rock-salt PbSe: theory against experiment

Pressure slope of the gap
- calculated, r2SCAN+rVV10: -63 meV/GPa
- experiment: -80 meV/GPa

Transverse speed of sound
- calculated, revTPSS: 1.861 km/s
- calculated, MACE-MPA-0 (machine-learned potential): 1.673 km/s
- calculated, r2SCAN+rVV10: 1.93 km/s
- calculated, HSE06 hybrid DFT: 1.926 km/s
- calculated, GAM: 1.804 km/s
- calculated, vdW-DF-cx: 1.903 km/s
- calculated, WC: 1.905 km/s
- calculated, DFT (PBEsol): 1.904 km/s
- calculated, rVV10+SOC: 1.805 km/s
- calculated, AM05: 1.879 km/s
- calculated, DFT (PBE): 1.86 km/s
- calculated, r2SCAN meta-GGA: 1.915 km/s
- calculated, DFT-LDA: 1.934 km/s
- calculated, RPBE: 1.823 km/s
- experiment: 1750 m/s, or 1.75 km/s (300 K, ultrasonic pulse-echo)
- experiment: 1760 m/s, or 1.76 km/s (NaCl type)

Cohesive energy
- calculated, the RPA on formation and cohesion (on r2SCAN's orbitals): 3.31 eV/atom
- calculated, r2SCAN+rVV10: 3.57 eV/atom
- calculated, AFQMC: 3.533 eV/atom
- calculated, RPA, on the r2SCAN+rVV10 structure: 3.32 eV/atom
- calculated, r2SCAN meta-GGA: 3.35 eV/atom
- calculated, AFQMC, on the r2SCAN+rVV10 structure: 3.56 eV/atom
- calculated, DFT (PBE): 3.35 eV/atom
- experiment: 523 kJ/mol, or 2.71 eV per atom (heats of formation)

Lattice constant a
- calculated, r2SCAN-L: 6.195 Å
- calculated, DFT (PBEsol): 6.102 Å
- calculated, optB86b-vdW: 6.154 Å
- calculated, HSEsol: 6.095 Å
- calculated, revTPSS: 6.154 Å
- calculated, HSE06 hybrid DFT: 6.171 Å
- calculated, rev-vdW-DF2: 6.169 Å
- calculated, rVV10: 6.251 Å
- calculated, r2SCAN+D3: 6.14 Å
- calculated, PBE0: 6.167 Å
- calculated, revPBE+D3: 6.11 Å
- calculated, DFT-LDA: 6.038 Å
- calculated, BLYP: 6.358 Å
- calculated, DFT (PBE): 6.217 Å
- experiment: 6.12 Å (rock-salt, 300 K)

Bulk modulus
- calculated, HSEsol: 56.2 GPa
- calculated, PBE0: 52.3 GPa
- calculated, rVV10: 48.9 GPa
- calculated, vdW-DF-cx: 54.2 GPa
- calculated, BLYP: 40.2 GPa
- calculated, DFT (PBEsol): 53.89 GPa
- calculated, DFT-LDA: 58.9 GPa
- calculated, HISS: 54.22 GPa
- calculated, HSE06 hybrid DFT: 51 GPa
- calculated, r2SCAN0: 54.3 GPa
- calculated, PET-OMat-S (machine-learned potential): 42.48 GPa
- calculated, r2SCAN meta-GGA: 51.9 GPa
- calculated, DFT (PBE): 46.94 GPa
- calculated, OFR2: 55.2 GPa
- experiment: 50 GPa
- experiment: 54 GPa (cubic, from elastic constants)
- experiment: 48.5 GPa

Debye temperature
- calculated, SevenNet-0 (machine-learned potential): 164.3 K
- calculated, HSE06 hybrid DFT: 206.4 K
- calculated, GAM: 186.7 K
- calculated, DFT (PBE): 197.8 K
- calculated, SevenNet-l3i5 (machine-learned potential): 176 K
- calculated, revPBE: 193.4 K
- calculated, PET-OMAD-S (machine-learned potential): 175.4 K
- calculated, PET-OMat-S (machine-learned potential): 179.4 K
- calculated, DFT (PBEsol): 206.5 K
- calculated, DFT-LDA: 212.2 K
- calculated, r2SCAN meta-GGA: 205.2 K
- calculated, AM05: 201.6 K
- calculated, HISS: 212.9 K
- calculated, WC: 206.8 K
- experiment: 138 K (cubic, single crystal)
- experiment: 153 K (rock salt, ceramic, calorimetric, low-temperature heat capacity)

Formation energy
- calculated, MS2: -0.514 eV/atom
- calculated, HSE06 hybrid DFT: -0.607 eV/atom
- calculated, r2SCAN, corrected for spin-orbit coupling: -0.566 eV/atom
- calculated, PET-OMAD-S (machine-learned potential): -0.53 eV/atom
- calculated, the RPA on formation and cohesion (on r2SCAN's orbitals): -0.63 eV/atom
- calculated, PBE0: -0.621 eV/atom
- calculated, DFT (PBE): -0.571 eV/atom
- calculated, DFT (PBEsol): -0.541 eV/atom
- calculated, r2SCAN meta-GGA: -0.676 eV/atom
- calculated, RPBE: -0.534 eV/atom
- calculated, DFT-LDA: -0.527 eV/atom
- calculated, RPA, on the r2SCAN+rVV10 structure: -0.63 eV/atom
- calculated, HSEsol: -0.598 eV/atom
- calculated, r2SCAN+D4: -0.678 eV/atom
- experiment: -102.9 kJ/mol, or -0.5332 eV/atom (formation enthalpy, 298 K)

C11
- calculated, MS2: 137 GPa
- calculated, revPBE+D3: 142 GPa
- calculated, vdW-DF3-opt2: 134 GPa
- calculated, PBE0: 129 GPa
- calculated, PET-OMAD-S (machine-learned potential): 123.7 GPa
- calculated, r2SCAN+D3: 137 GPa
- calculated, PET-OMat-S (machine-learned potential): 105.9 GPa
- calculated, SevenNet-0 (machine-learned potential): 97.02 GPa
- calculated, HSE06 hybrid DFT: 126.4 GPa
- calculated, DFT (PBE): 116 GPa
- calculated, r2SCAN meta-GGA: 128.3 GPa
- calculated, r2SCAN+rVV10: 139 GPa
- calculated, DFT-LDA: 152.7 GPa
- calculated, vdW-DF-cx: 139.1 GPa
- experiment: 123.7 GPa (rock salt, 298 K)
- experiment: 124 GPa (300 K)
- experiment: 117.8 GPa (cubic, single crystal, 298 K)

TO phonon
- calculated, rVV10: 41.5 cm⁻¹
- calculated, DFT-LDA: 56 cm⁻¹
- calculated, DFT (PBE): 30.9 cm⁻¹
- calculated, HSEsol: 41.8 cm⁻¹
- calculated, r2SCAN meta-GGA: 29.4 cm⁻¹
- calculated, HSE06 hybrid DFT: 28.5 cm⁻¹
- calculated, DFT (PBEsol): 50.3 cm⁻¹
- calculated, r2SCANh: 21.8 cm⁻¹
- calculated, PET-MAD, harmonic, on a structure that the potential relaxed and DFT didn't: 46.5 cm⁻¹
- calculated, PBE0: 22.4 cm⁻¹
- calculated, AM05: 42.6 cm⁻¹
- calculated, HSE06+D3: 57.2 cm⁻¹
- calculated, vdW-DF-cx: 56.5 cm⁻¹
- calculated, optB86b-vdW: 50.4 cm⁻¹
- experiment: 44 cm⁻¹ (NaCl type, 77 K)
- experiment: 5.4 meV, or 43.6 cm⁻¹ (far-infrared reflection)

Shear modulus
- calculated, HSE06 hybrid DFT: 30 GPa
- calculated, AM05: 29.54 GPa
- calculated, PW91: 26.94 GPa
- calculated, DFT (PBE): 27.34 GPa
- calculated, r2SCAN meta-GGA: 29.6 GPa
- calculated, DFT (PBEsol): 30.3 GPa
- calculated, OFR2: 30.8 GPa
- calculated, vdW-DF3-opt2: 29.1 GPa
- calculated, rVV10+SOC: 25.62 GPa
- calculated, PET-OMat-S (machine-learned potential): 22.38 GPa
- calculated, DFT-LDA: 32.21 GPa
- calculated, vdW-DF-cx: 29.8 GPa
- calculated, PBE0: 30.3 GPa
- calculated, r2SCAN0: 31.4 GPa
- experiment: 25.9 GPa (clausthalite)
- experiment: 25.3 GPa (300 K, from measured sound speeds, ultrasonic pulse-echo)
- experiment: 25.4 GPa
- experiment: 26.2 GPa (isotropic average of measured elastic constants)